monoclinic Cu2 Hg1 S2 Se2 Si1 (space group C2, No. 5) by hybrid DFT (HSE06) -> calculated smallest direct gap 1.23 eV, calculated band gap including spin-orbit coupling 1.22 eV
hexagonal Al4 C4 Ge1 (space group P63mc, No. 186) by hybrid DFT (HSE06) -> calculated smallest direct gap 2.43 eV, calculated band gap including spin-orbit coupling 1.62 eV
CdZn3Se4 (space group P-43m) by hybrid DFT (HSE06) -> calculated smallest direct gap 2.11 eV, calculated band gap including spin-orbit coupling 1.96 eV [lab value: CdZn3Se4 (alloy, F-43m): band gap = 2.46 eV (film, 15 K, photoluminescence)]
Ga2AlAsTe3 (space group Cm) by hybrid DFT (HSE06) -> calculated smallest direct gap 0.75 eV, calculated band gap including spin-orbit coupling 0.65 eV
BaV2O6 (space group C222) by hybrid DFT (HSE06) -> calculated smallest direct gap 4.40 eV, calculated band gap including spin-orbit coupling 4.33 eV
cubic Eu1 O4 Y2 (space group Fd-3m, No. 227) by hybrid DFT (HSE06) -> calculated smallest direct gap 2.27 eV
α-Zn2V2O7 (space group C2/c) by hybrid DFT (HSE06) -> calculated smallest direct gap 4.10 eV
monoclinic Rb2 Se4 Te1 (space group C2/m, No. 12) by hybrid DFT (HSE06) -> calculated smallest direct gap 1.83 eV, calculated band gap including spin-orbit coupling 1.67 eV
Co8ScO4(PO4)3F4 (space group P1) by r2SCAN+U -> calculated smallest direct gap 0.95 eV
orthorhombic Ge3 Li1 P3 (space group Pbam, No. 55) by hybrid DFT (HSE06) -> calculated smallest direct gap 1.64 eV, calculated band gap including spin-orbit coupling 1.42 eV
B3 beryllium selenide by hybrid DFT (HSE06) -> calculated smallest direct gap 5.43 eV, calculated band gap including spin-orbit coupling 3.32 eV, mass density 4.28 g cm⁻³, energy above the convex hull of competing phases -939 meV/atom [lab value: smallest direct gap = 5.5 eV (zincblende, direct gap at zone centre), band gap = 4.0 eV, density = 4.315 g/cm³ (sphalerite)]
orthorhombic Ba1 S3 Te1 (space group Pnma, No. 62) by hybrid DFT (HSE06) -> calculated smallest direct gap 2.95 eV, calculated band gap including spin-orbit coupling 2.68 eV